Simulation summary

formula; space group; case; method; result; experimental value
CsCl-type CsBr; Pm-3m, cubic; at 2 GPa; PET-OMAD-S (machine-learned potential); "Hill shear modulus 13.68 GPa; aggregate Young's modulus Y (VRH) 34.79 GPa; elastic stiffness coefficient c11 41.02 GPa; elastic stiffness coefficient c12 17.57 GPa; elastic stiffness coefficient c44 15.16 GPa; Hill-averaged Poisson ratio 0.272"; "CsBr (CsCl structure, Pm-3m) at ambient pressure: shear modulus 8.85 GPa (polycrystal, 298 K, Voigt-Reuss-Hill average of single-crystal constants, from single-crystal elastic constants), Poisson's ratio 0.266 (polycrystal, 298 K, Voigt-Reuss-Hill average of single-crystal constants, from single-crystal elastic constants); CsBr (Pm-3m) at ambient pressure: Young's modulus 22 GPa, C12 8.076 GPa (300 K), C44 7.6 GPa (single crystal, 298 K, adiabatic); CsBr (cesium chloride, Pm-3m) at ambient pressure: C11 31 GPa (single crystal)"
antifluorite K2O; -; -; DFT (PBE); "Hill shear modulus 12.72 GPa; aggregate Young's modulus Y (VRH) 33.14 GPa; elastic stiffness coefficient c11 62.97 GPa; elastic stiffness coefficient c12 10.64 GPa; elastic stiffness coefficient c44 7.48 GPa"; -
In2GaN3; I-4m2, tetragonal; -; PET-OMAD-S (machine-learned potential); "Hill shear modulus 61.64 GPa; aggregate Young's modulus Y (VRH) 161.9 GPa; elastic stiffness coefficient c11 245.9 GPa; elastic stiffness coefficient c12 64.05 GPa; elastic stiffness coefficient c13 121.3 GPa; elastic stiffness coefficient c33 193.9 GPa"; -
zinc-blende ZnSe; F-43m; -; Stillinger-Weber (force field); "Hill shear modulus 26.92 GPa; aggregate Young's modulus Y (VRH) 70.61 GPa; E − EWZ 0.00 meV per atom; Hill-averaged Poisson ratio 0.312; aggregate compressional wave velocity VP 4.324 km s⁻¹; polycrystalline transverse sound velocity 2.261 km s⁻¹"; shear modulus 28.5 GPa (polycrystal), Young's modulus 71 GPa (polycrystal), Poisson's ratio 0.29, longitudinal speed of sound 4.58 km/s, transverse speed of sound 2.46 km/s
Zr2RuC; P6_3/mmc, hexagonal; -; MACE-MPA-0 (machine-learned potential); "Hill shear modulus 57.21 GPa; aggregate Young's modulus Y (VRH) 152.0 GPa; elastic stiffness coefficient c11 239.9 GPa; elastic stiffness coefficient c12 97.83 GPa; elastic stiffness coefficient c13 93.32 GPa; elastic stiffness coefficient c33 282.8 GPa"; -
rock-salt ZrC; Fm-3m, cubic; at 6 GPa; PET-OMAD-S (machine-learned potential); "Hill shear modulus 147.7 GPa; aggregate Young's modulus Y (VRH) 365.4 GPa; elastic stiffness coefficient c11 524.9 GPa; elastic stiffness coefficient c12 84.83 GPa; elastic stiffness coefficient c44 112.5 GPa; Hill-averaged Poisson ratio 0.237"; "ZrC (cubic, Fm-3m) at ambient pressure: Young's modulus 407 GPa (polycrystal, 293 K), C44 159.3 GPa (single crystal, 298 K), Poisson's ratio 0.19; ZrC (face-centred cubic, Fm-3m) at ambient pressure: shear modulus 173 GPa; ZrC (rock salt (B1), Fm-3m) at ambient pressure: C12 100 GPa; ZrC (rock salt, Fm-3m) at ambient pressure: C11 472 GPa (single crystal)"
half-Heusler ScNiSb; -; -; PET-OMAD-S (machine-learned potential); "Hill shear modulus 62.87 GPa; aggregate Young's modulus Y (VRH) 158.0 GPa; elastic stiffness coefficient c11 197.1 GPa; elastic stiffness coefficient c12 63.74 GPa; elastic stiffness coefficient c44 60.45 GPa; Hill-averaged Poisson ratio 0.257"; -
B2PSb; R3m; -; DFT (PBEsol); "Hill shear modulus 109.4 GPa; aggregate Young's modulus Y (VRH) 255.8 GPa; elastic stiffness coefficient c11 280.7 GPa; elastic stiffness coefficient c12 55.08 GPa; elastic stiffness coefficient c13 42.37 GPa"; -
In2AlNAs2; I-4m2, tetragonal; -; DFT (PBEsol); "Hill shear modulus 33.67 GPa; aggregate Young's modulus Y (VRH) 88.46 GPa; elastic stiffness coefficient c11 134.2 GPa; elastic stiffness coefficient c12 43.01 GPa; elastic stiffness coefficient c13 63.61 GPa; elastic stiffness coefficient c33 103.4 GPa"; -
NaInO2; R-3m; -; DFT (PBEsol); "Hill shear modulus 58.72 GPa; aggregate Young's modulus Y (VRH) 147.2 GPa; elastic stiffness coefficient c11 222.9 GPa; elastic stiffness coefficient c12 76.12 GPa; elastic stiffness coefficient c13 45.08 GPa"; -
wurtzite BP; -; -3.6% biaxial strain in the (11-20) plane; DFT (PBEsol); "Hill shear modulus 172.4 GPa; aggregate Young's modulus Y (VRH) 407.4 GPa; E_strained − E_unstrained 45.56 meV per atom; avg. in-plane stress (+ = tension) -18.36 GPa; Hill-averaged Poisson ratio 0.181; aggregate compressional wave velocity VP 11.77 km s⁻¹"; unstrained BP (F-43m): shear modulus 136 GPa, Young's modulus 324 GPa, Poisson's ratio 0.19
antiperovskite Ca3NBi; Pm-3m; -; PET-OMAD-S (machine-learned potential); "Hill shear modulus 51.30 GPa; aggregate Young's modulus Y (VRH) 119.2 GPa; elastic stiffness coefficient c11 124.0 GPa; elastic stiffness coefficient c12 26.06 GPa; elastic stiffness coefficient c44 52.92 GPa; Hill-averaged Poisson ratio 0.162"; -
Ga2PBi; I-42d, tetragonal; -; PET-OMAD-S (machine-learned potential); "Hill shear modulus 29.46 GPa; aggregate Young's modulus Y (VRH) 74.99 GPa; elastic stiffness coefficient c11 82.93 GPa; elastic stiffness coefficient c12 39.37 GPa; elastic stiffness coefficient c13 42.78 GPa; elastic stiffness coefficient c33 78.89 GPa"; -
InP; -; -1% biaxial strain in the (001) plane; DFT (PBEsol); "Hill shear modulus 31.97 GPa; aggregate Young's modulus Y (VRH) 83.13 GPa; E_strained − E_unstrained 1.435 meV per atom; avg. in-plane stress (+ = tension) -0.914 GPa; Hill-averaged Poisson ratio 0.300"; unstrained InP (F-43m): shear modulus 33 GPa, Young's modulus 86 GPa, Poisson's ratio 0.292 (isotropic average of measured elastic constants)
tetragonal PbTiO3; -; -; DFT (PBEsol); "Hill shear modulus 41.70 GPa; aggregate Young's modulus Y (VRH) 105.0 GPa; elastic stiffness coefficient c11 240.6 GPa; elastic stiffness coefficient c12 103.4 GPa; elastic stiffness coefficient c13 72.54 GPa"; Young's modulus 81 GPa (298 K), C11 235 GPa (perovskite, 300 K, Brillouin scattering), C12 101 GPa (single crystal, Brillouin scattering), C13 70 GPa (tetragonal)
rock-salt CaS; Fm-3m; -; PET-OMAD-S (machine-learned potential); "Hill shear modulus 40.21 GPa; aggregate Young's modulus Y (VRH) 99.08 GPa; elastic stiffness coefficient c11 134.8 GPa; elastic stiffness coefficient c12 25.05 GPa; elastic stiffness coefficient c44 32.58 GPa; Hill-averaged Poisson ratio 0.232"; -
TaW2; I4/mmm, tetragonal; -; MACE-MPA-0 (machine-learned potential); "Hill shear modulus 125.2 GPa; aggregate Young's modulus Y (VRH) 332.9 GPa; elastic stiffness coefficient c11 530.6 GPa; elastic stiffness coefficient c12 216.7 GPa; elastic stiffness coefficient c13 224.6 GPa; elastic stiffness coefficient c33 544.6 GPa"; -
CdZnSeTe; P3m1, trigonal; -; PET-OMAD-S (machine-learned potential); "Hill shear modulus 17.61 GPa; aggregate Young's modulus Y (VRH) 47.00 GPa; elastic stiffness coefficient c11 68.18 GPa; elastic stiffness coefficient c12 35.87 GPa; elastic stiffness coefficient c13 32.09 GPa; elastic stiffness coefficient c33 92.79 GPa"; -
TiRhCoAl; P4mm, tetragonal; -; MACE-MPA-0 (machine-learned potential); "Hill shear modulus 76.78 GPa; aggregate Young's modulus Y (VRH) 203.0 GPa; elastic stiffness coefficient c11 256.7 GPa; elastic stiffness coefficient c12 170.8 GPa; elastic stiffness coefficient c13 143.3 GPa; elastic stiffness coefficient c33 281.1 GPa"; -
NaCl; -; -; DFT (PBEsol); "Hill shear modulus 15.21 GPa; aggregate Young's modulus Y (VRH) 38.16 GPa; elastic stiffness coefficient c11 55.05 GPa; elastic stiffness coefficient c12 11.27 GPa; elastic stiffness coefficient c44 11.88 GPa; maximum zone-centre vibrational frequency of the computational cell 185.8 1/cm"; shear modulus 15 GPa (halite), Young's modulus 38 GPa (polycrystal, 298 K), C11 49.1 GPa (halite, single crystal, 298 K), C12 12.4 GPa (single crystal, 298 K, adiabatic), C44 12.6 GPa (single crystal, 298 K, adiabatic)
zinc-blende CdSe; F-43m; -; PET-OMAD-S (machine-learned potential); "Hill shear modulus 14.54 GPa; aggregate Young's modulus Y (VRH) 39.85 GPa; elastic stiffness coefficient c11 62.04 GPa; elastic stiffness coefficient c12 45.65 GPa; elastic stiffness coefficient c44 21.35 GPa; Hill-averaged Poisson ratio 0.370"; "CdSe (F-43m): Young's modulus 53 GPa (film, on GaSb (211)B substrate, nanoindentation); CdSe (P63mc): shear modulus 15.3 GPa, Poisson's ratio 0.37"
Ca4Te3Se; Pm-3m; -; PET-OMAD-S (machine-learned potential); "Hill shear modulus 26.31 GPa; aggregate Young's modulus Y (VRH) 63.84 GPa; maximum zone-centre vibrational frequency of the computational cell 191.1 1/cm; mixing enthalpy with respect to Fm-3m CaSe and Fm-3m CaTe 30.65 meV per atom; Hill-averaged Poisson ratio 0.213; aggregate compressional wave velocity VP 4.077 km s⁻¹"; -
B2 CoGa; -; on the lattice of CoAl; MACE-MPA-0 (machine-learned potential); "Hill shear modulus 89.34 GPa; aggregate Young's modulus Y (VRH) 235.4 GPa; elastic stiffness coefficient c11 288.0 GPa; elastic stiffness coefficient c12 178.0 GPa; elastic stiffness coefficient c44 123.7 GPa; Hill-averaged Poisson ratio 0.317"; -
rock-salt KH; -; -; DFT (PBEsol); "Hill shear modulus 11.17 GPa; aggregate Young's modulus Y (VRH) 26.79 GPa; elastic stiffness coefficient c11 32.20 GPa; elastic stiffness coefficient c12 6.17 GPa; elastic stiffness coefficient c44 10.08 GPa"; -
SnSi3; P3m1, trigonal; -2.4% biaxial strain in the (0001) plane; DFT (PBEsol); "Hill shear modulus 38.91 GPa; aggregate Young's modulus Y (VRH) 101.4 GPa; elastic stiffness coefficient c11 138.6 GPa; elastic stiffness coefficient c12 68.86 GPa; elastic stiffness coefficient c13 44.85 GPa; elastic stiffness coefficient c33 177.3 GPa"; -
CdS; Cmc2_1, orthorhombic; -; DFT (PBEsol); "Hill shear modulus 17.10 GPa; aggregate Young's modulus Y (VRH) 46.94 GPa; maximum zone-centre vibrational frequency of the computational cell 296.6 1/cm; Hill-averaged Poisson ratio 0.373; aggregate compressional wave velocity VP 4.177 km s⁻¹; polycrystalline transverse sound velocity 1.881 km s⁻¹"; "CdS (P63mc): Young's modulus 45 GPa, Poisson's ratio 0.364 (isotropic average of measured elastic constants), longitudinal speed of sound 4.5 km/s (single crystal, 300 K, piezoelectrically active mode); CdS (hexagonal, P63mc): shear modulus 15 GPa (293 K, polycrystal average from single-crystal data); CdS (wurtzite, P63mc): transverse speed of sound 1.84 km/s"
delafossite CuAlO2; R-3m, rhombohedral; -; DFT (PBEsol); "Hill shear modulus 82.27 GPa; aggregate Young's modulus Y (VRH) 214.5 GPa; elastic stiffness coefficient c11 301.8 GPa; elastic stiffness coefficient c12 76.92 GPa; elastic stiffness coefficient c13 94.38 GPa"; -
alpha-NiS; -; -; PET-OMat-S (machine-learned potential); "Hill shear modulus 17.52 GPa; aggregate Young's modulus Y (VRH) 50.29 GPa; elastic stiffness coefficient c11 163.1 GPa; elastic stiffness coefficient c12 116.8 GPa; elastic stiffness coefficient c13 106.8 GPa; elastic stiffness coefficient c33 177.1 GPa"; -
FeSi-type OsSi; P213; -; PET-OMAD-S (machine-learned potential); "Hill shear modulus 64.51 GPa; aggregate Young's modulus Y (VRH) 174.6 GPa; elastic stiffness coefficient c11 223.5 GPa; elastic stiffness coefficient c12 186.4 GPa; elastic stiffness coefficient c44 138.2 GPa; Hill-averaged Poisson ratio 0.354"; -
GaInN2; P-4m2, tetragonal; -; PET-OMAD-S (machine-learned potential); "Hill shear modulus 70.21 GPa; aggregate Young's modulus Y (VRH) 182.6 GPa; elastic stiffness coefficient c11 268.1 GPa; elastic stiffness coefficient c12 61.03 GPa; elastic stiffness coefficient c13 123.8 GPa; elastic stiffness coefficient c33 216.7 GPa"; -
YScNi2Bi2; P-4m2, tetragonal; -; PET-OMAD-S (machine-learned potential); "Hill shear modulus 54.21 GPa; aggregate Young's modulus Y (VRH) 134.8 GPa; maximum zone-centre vibrational frequency of the computational cell 213.0 1/cm; mixing enthalpy with respect to F-43m YNiBi and F-43m ScNiBi 13.72 meV per atom; Hill-averaged Poisson ratio 0.243; aggregate compressional wave velocity VP 4.225 km s⁻¹"; -
Al4PAs3; R3m, rhombohedral; -; PET-OMat-S (machine-learned potential); "Hill shear modulus 40.92 GPa; aggregate Young's modulus Y (VRH) 103.0 GPa; elastic stiffness coefficient c11 132.4 GPa; elastic stiffness coefficient c12 44.16 GPa; elastic stiffness coefficient c13 35.48 GPa; elastic stiffness coefficient c33 142.8 GPa"; -